PET-OMAD-S (machine-learned potential) run on AlB2-type ZrB2 [P6/mmm] finished: cell volume per atom = 10.1 Å³ per atom; vs expt.: volume 10.18 Å³/atom (diffraction)
WC run on orthorhombic Sn6V5Ta [Immm] (remark: doubtful: it includes the strain energy of another functional's geometry) finished: alloy formation enthalpy from the P6/mmm parent compounds VSn and TaSn = 12.18 meV per atom
r²SCAN run on SrPdO3 [P63mc] finished: cell volume per atom = 13.9 Å³ per atom
PET-OMat-S (machine-learned potential) run on orthorhombic ordered Hf0.5Ti0.5Ge2 [Amm2], -2.4% biaxial strain in the (001) plane finished: wavenumber of the lowest-lying optical phonon at the Brillouin zone centre (negative if imaginary) = 89.02 1/cm